crystal & space group & case & method & remark & computed band gap [eV] & expt. \\
\hline
Ba3V2O7 & I4/mmm & - & HSE06 & - & 1.21 & - \\
Ca8Mg8GeO4(AsO4)7F8 & C2 & - & r²SCANh & - & 1.90 & - \\
PbCu2HgTeS3 & Cm & - & HSE06 & - & 0.00 & - \\
La2WN3 & C2/m & - & HSE06 & - & 0.00 & - \\
Cd2TeO5 & C2/c & - & HSE06 & - & 2.29 & - \\
FeIn8(PF6)7F6 & P1 & - & HSE06 & - & 3.07 & - \\
Sb4Se3S3 & P2_1/m & - & HSE06 & - & 1.53 & Sb4Se3S3 (alloy, Pnma): band gap = 1.33 eV (nanostructure, optical absorption) \\
Ga26SbN27 & Fm-3m & - & r²SCANh & - & 0.70 & - \\
Ba7La16Cu4Pt4VO40 & C2 & - & r²SCAN+U & - & 0.87 & - \\
NOF (nitrosyl fluoride) & P2_12_12_1 & start: r²SCAN & GW (G0W0 from r²SCAN) & - & 7.49 & - \\
Nd2PtO4 & Cmce & - & DD-r²SCANH & 4f levels left out & 2.25 & - \\
Cu16Zn7CrSn8S32 & C2 & - & HSE06 & - & 1.15 & - \\
Al35SiAs36 & P-3m1 & - & PBEsol & - & 0.00 & - \\
chalcopyrite copper gallium telluride & I-42d & - & HSE06 & - & 1.33 & band gap = 1.23 eV (chalcopyrite) \\
Sc4HfN4 & R-3m & - & r²SCAN & - & 0.00 & - \\
Al48TiGe11O96 & C2/m & - & HSE06 & - & 4.67 & - \\
C3AsN3F8 & C2/c & - & DD-r²SCANH with spin-orbit coupling & - & 9.36 & - \\
CaZn2As2 & P-3m1 & - & HSE06 & - & 1.26 & - \\
KSrBiHfO6 & F-43m & - & an optimally tuned hybrid with spin-orbit coupling & - & 3.87 & - \\
monoclinic HfO2 & P21/c & - & HSE06 & - & 5.72 & band gap = 5.8 eV (monoclinic) \\
MgHf3 & Pm-3m & - & r²SCAN & - & 0.00 & - \\
CaInI3 & Cmcm & - & r²SCAN & - & 3.28 & - \\
Ba2P2TeO9 & P-1 & - & r²SCAN & - & 4.15 & - \\
MgHg4Te5 & P3m1 & - & HSE06 & - & 0.29 & - \\
KTiTaO5 & Pnma & - & r²SCAN & - & 3.59 & - \\
TiTa3Co2 & Fmm2 & - & r²SCAN & - & 0.00 & - \\
SrRh3P2 & C2/m & - & PBEsol & - & 0.00 & - \\
Na2CuAlP2 & Ibam & - & r²SCAN+rVV10 & - & 1.55 & - \\
Ag2ZnSiTeS3 & Cm & - & HSE06 & - & 1.62 & - \\
GeSiO4 & I-4 & - & DD-r²SCANH with spin-orbit coupling & - & 9.63 & - \\
Sr2Sc2O5 & Ima2 & - & DD-r²SCANH with spin-orbit coupling & - & 5.86 & - \\
Pb23FeSn8Te32 & Cm & - & r²SCAN+rVV10 & - & 0.20 & - \\